- Ge3 Sn1 (space group P2_1/m), under biaxial strain of +1.6% in the (001) plane: r2SCAN unit cell dimension a 6.988 Å, lattice constant b 4.200 Å, length of lattice vector c 7.197 Å, calculated density 5.292 g/cm³, average nearest-neighbor distance ⟨dNN⟩ 2.543 Å, shortest Sn–neighbor distance in the first coordination shell 2.597 Å
- Hf1 Se8 Ta1 Zr2 (space group P2/m), uniaxially strained by -3.6% along [001]: PBE+D3(BJ) unit cell dimension a 6.349 Å, lattice constant b 3.658 Å, length of lattice vector c 11.68 Å, calculated density 7.186 g/cm³, average nearest-neighbor distance ⟨dNN⟩ 2.643 Å, shortest Se–neighbor distance in the first coordination shell 2.607 Å
- CoRuSi2 (space group P4mm): PBE unit cell dimension a 3.081 Å, length of lattice vector c 5.212 Å, calculated density 7.256 g/cm³, average nearest-neighbor distance ⟨dNN⟩ 2.335 Å, shortest Ru–neighbor distance in the first coordination shell 2.418 Å, largest Ru–ligand distance in the first coordination shell 3.081 Å
- Hf1 N6 Ta3 Zr2 (space group Pmm2), under biaxial strain of -1% in the (010) plane: PBE unit cell dimension a 3.140 Å, lattice constant b 4.511 Å, length of lattice vector c 9.466 Å, calculated density 12.23 g/cm³, average nearest-neighbor distance ⟨dNN⟩ 2.210 Å, shortest Ta–neighbor distance in the first coordination shell 2.171 Å
- Au1 Cu5 Sn2 (space group Amm2), under biaxial strain of +1% in the (010) plane: PBEsol unit cell dimension a 4.324 Å, lattice constant b 5.628 Å, length of lattice vector c 9.782 Å, calculated density 10.49 g/cm³, average nearest-neighbor distance ⟨dNN⟩ 2.639 Å, shortest Cu–neighbor distance in the first coordination shell 2.576 Å
- Al2 B4 N5 P1 (space group P3m1), at 6 GPa: r²SCAN+D3(BJ) unit cell dimension a 2.818 Å, length of lattice vector c 18.18 Å, calculated density 2.633 g/cm³, average nearest-neighbor distance ⟨dNN⟩ 1.649 Å, shortest Al–neighbor distance in the first coordination shell 1.646 Å, largest Al–ligand distance in the first coordination shell 1.666 Å
- C3 Nb2 Ta1 (space group Immm), under biaxial strain of -1.2% in the (100) plane: PBE unit cell dimension a 3.194 Å, lattice constant b 4.427 Å, length of lattice vector c 9.396 Å, calculated density 10.07 g/cm³, average nearest-neighbor distance ⟨dNN⟩ 2.214 Å, shortest Nb–neighbor distance in the first coordination shell 2.214 Å
- O4 Si1 Sn1 (space group Cmmm): PBE unit cell dimension a 6.328 Å, lattice constant b 6.506 Å, length of lattice vector c 2.979 Å, calculated density 5.708 g/cm³, average nearest-neighbor distance ⟨dNN⟩ 1.854 Å
- Bi1 Sb3 Se3 Te3 (space group R3m): r²SCAN+D3(BJ) unit cell dimension a 4.178 Å, length of lattice vector c 60.13 Å, calculated density 6.544 g/cm³, average nearest-neighbor distance ⟨dNN⟩ 2.958 Å, shortest Se–neighbor distance in the first coordination shell 2.822 Å, largest Se–ligand distance in the first coordination shell 3.079 Å
- Ge1 O6 Si2 (space group C222), uniaxially strained by +3% along [001]: LDA unit cell dimension a 5.054 Å, lattice constant b 8.846 Å, length of lattice vector c 5.816 Å, calculated density 2.871 g/cm³, average nearest-neighbor distance ⟨dNN⟩ 1.624 Å, shortest O–neighbor distance in the first coordination shell 1.608 Å
- As1 Bi4 I1 O4 (space group C2/m), uniaxially strained by +0.75% along [100]: PBEsol unit cell dimension a 12.97 Å, lattice constant b 3.896 Å, length of lattice vector c 8.093 Å, calculated density 9.309 g/cm³, average nearest-neighbor distance ⟨dNN⟩ 2.454 Å, shortest O–neighbor distance in the first coordination shell 2.235 Å
- beta-Si3N4 (space group P6_3/m), under biaxial strain of -1.5% in the (0001) plane: PBE unit cell dimension a 7.546 Å, length of lattice vector c 2.945 Å, calculated density 3.209 g/cm³, average nearest-neighbor distance ⟨dNN⟩ 1.726 Å, shortest N–neighbor distance in the first coordination shell 1.723 Å, largest N–ligand distance in the first coordination shell 1.741 Å; vs experimental value: unstrained Si3N4 (β, P63/m): a = 7.608, c = 2.911 Å, density = 3.1 g/cm³ (ceramic, hot-pressed)
- NbWSi4 (space group C2/m), +1.5% uniaxial strain along [010]: PBE unit cell dimension a 8.649 Å, lattice constant b 3.303 Å, length of lattice vector c 6.479 Å, calculated density 7.524 g/cm³, average nearest-neighbor distance ⟨dNN⟩ 2.660 Å, shortest W–neighbor distance in the first coordination shell 2.655 Å
- SnGe3Si12 (space group R3m), +0.75% biaxial strain in the (0001) plane: r2SCAN unit cell dimension a 3.951 Å, length of lattice vector c 76.80 Å, calculated density 3.232 g/cm³, average nearest-neighbor distance ⟨dNN⟩ 2.384 Å, shortest Ge–neighbor distance in the first coordination shell 2.407 Å, largest Ge–ligand distance in the first coordination shell 2.415 Å
- Fe1 Ni7 (space group Cmmm), uniaxially strained by +1.2% along [001]: PBEsol unit cell dimension a 4.916 Å, lattice constant b 6.886 Å, length of lattice vector c 4.974 Å, calculated density 9.204 g/cm³, average nearest-neighbor distance ⟨dNN⟩ 2.453 Å, shortest Fe–neighbor distance in the first coordination shell 2.455 Å
- Al1 Ga3 O6 (space group R3), under biaxial strain of -0.8% in the (0001) plane: r2SCAN unit cell dimension a 4.891 Å, length of lattice vector c 13.39 Å, calculated density 5.963 g/cm³, average nearest-neighbor distance ⟨dNN⟩ 1.893 Å, shortest Ga–neighbor distance in the first coordination shell 1.910 Å, largest Ga–ligand distance in the first coordination shell 2.082 Å
- Mo2 Re2 S5 Se3 (space group Pm), uniaxially strained by -0.8% along [010]: PBE+D3(BJ) unit cell dimension a 5.532 Å, lattice constant b 3.126 Å, length of lattice vector c 12.36 Å, calculated density 7.470 g/cm³, average nearest-neighbor distance ⟨dNN⟩ 2.422 Å, shortest Mo–neighbor distance in the first coordination shell 2.390 Å
- Zn2HfSnO6 (space group R3), -1.2% biaxial strain in the (11-20) plane: PBEsol unit cell dimension a 5.239 Å, length of lattice vector c 14.02 Å, calculated density 7.749 g/cm³, average nearest-neighbor distance ⟨dNN⟩ 1.994 Å, shortest O–neighbor distance in the first coordination shell 1.973 Å, largest O–ligand distance in the first coordination shell 2.330 Å
- Mo1 Re1 S4 (space group P-3m1): PBE+D3(BJ) unit cell dimension a 3.146 Å, length of lattice vector c 23.83 Å, calculated density 6.671 g/cm³, average nearest-neighbor distance ⟨dNN⟩ 2.395 Å, shortest Mo–neighbor distance in the first coordination shell 2.399 Å, largest Mo–ligand distance in the first coordination shell 2.400 Å
- Li3 O6 Sb1 V2 (space group C2/m): PBE unit cell dimension a 5.359 Å, lattice constant b 9.495 Å, length of lattice vector c 5.175 Å, calculated density 4.497 g/cm³, average nearest-neighbor distance ⟨dNN⟩ 2.053 Å, conventional-cell β 107.3 deg
- TiNbGe4 (space group F222): PBE unit cell dimension a 5.055 Å, lattice constant b 8.706 Å, length of lattice vector c 8.886 Å, calculated density 7.325 g/cm³, average nearest-neighbor distance ⟨dNN⟩ 2.650 Å
- Lu2ScInN4 (space group I-4m2), -1.5% biaxial strain in the (110) plane: PBEsol unit cell dimension a 4.634 Å, length of lattice vector c 9.127 Å, calculated density 9.590 g/cm³, average nearest-neighbor distance ⟨dNN⟩ 2.257 Å, shortest Sc–neighbor distance in the first coordination shell 2.226 Å, largest Sc–ligand distance in the first coordination shell 2.317 Å
- C2 Hf1 Ta1 (space group P4/mmm), at 5 GPa: PBE unit cell dimension a 3.207 Å, length of lattice vector c 4.514 Å, calculated density 13.72 g/cm³, average nearest-neighbor distance ⟨dNN⟩ 2.257 Å, shortest Ta–neighbor distance in the first coordination shell 2.257 Å, largest Ta–ligand distance in the first coordination shell 2.268 Å; vs experimental value: Ta0.5Hf0.5C (alloy, rock salt, Fm-3m) at ambient pressure: density = 13.6 g/cm³ (X-ray diffraction)
- Sr3AsSb (space group Pm-3m), at 2 GPa: PBEsol unit cell dimension a 5.649 Å, calculated density 4.232 g/cm³, average nearest-neighbor distance ⟨dNN⟩ 3.059 Å, shortest Sb–neighbor distance in the first coordination shell 3.995 Å, largest Sb–ligand distance in the first coordination shell 3.995 Å, volume change -5.458 %
- Cr3 Cu1 Er2 (space group Cmmm): PBE unit cell dimension a 8.633 Å, lattice constant b 14.88 Å, length of lattice vector c 3.583 Å
- Al1 B4 N5 (space group R3m): PBEsol unit cell dimension a 2.665 Å, length of lattice vector c 32.89 Å, calculated density 3.453 g/cm³, average nearest-neighbor distance ⟨dNN⟩ 1.569 Å
- Al1 As6 Ga4 In1 (space group P3m1), uniaxially strained by -1% along [0001]: PBEsol unit cell dimension a 4.047 Å, length of lattice vector c 19.84 Å, calculated density 5.136 g/cm³, average nearest-neighbor distance ⟨dNN⟩ 2.458 Å, shortest As–neighbor distance in the first coordination shell 2.438 Å, largest As–ligand distance in the first coordination shell 2.613 Å
- Ga1 In2 Sb3 (space group I-4m2): PBEsol unit cell dimension a 4.518 Å, length of lattice vector c 19.16 Å, calculated density 5.645 g/cm³, average nearest-neighbor distance ⟨dNN⟩ 2.746 Å
- realgar (AsS) (space group P21/c): r²SCAN+D3(BJ) unit cell dimension a 6.592 Å, lattice constant b 13.53 Å, length of lattice vector c 9.751 Å, calculated density 3.563 g/cm³, average nearest-neighbor distance ⟨dNN⟩ 2.239 Å, conventional-cell β 113.5 deg; vs experimental value: a = 9.909, b = 9.655, c = 8.502 Å (pararealgar, monoclinic P2_1/c, X-ray diffraction, on the paper's own axes), density = 3.48 g/cm³ (realgar, mineral specific gravity)
- CuAgAl2Se4 (space group I-4), +1% biaxial strain in the (001) plane: PBEsol unit cell dimension a 5.779 Å, length of lattice vector c 10.96 Å, calculated density 4.913 g/cm³, average nearest-neighbor distance ⟨dNN⟩ 2.435 Å, shortest Cu–neighbor distance in the first coordination shell 2.424 Å, largest Cu–ligand distance in the first coordination shell 2.424 Å
- O6 Pb2 Ti1 Zr1 (space group R3m), uniaxially strained by -1% along [0001]: PBEsol unit cell dimension a 5.720 Å, length of lattice vector c 14.03 Å, calculated density 8.140 g/cm³, average nearest-neighbor distance ⟨dNN⟩ 2.058 Å, shortest Pb–neighbor distance in the first coordination shell 2.458 Å, largest Pb–ligand distance in the first coordination shell 2.496 Å
- Ga1 Gd3 Ru2 (space group Fd-3m): PBE+U unit cell dimension a 12.76 Å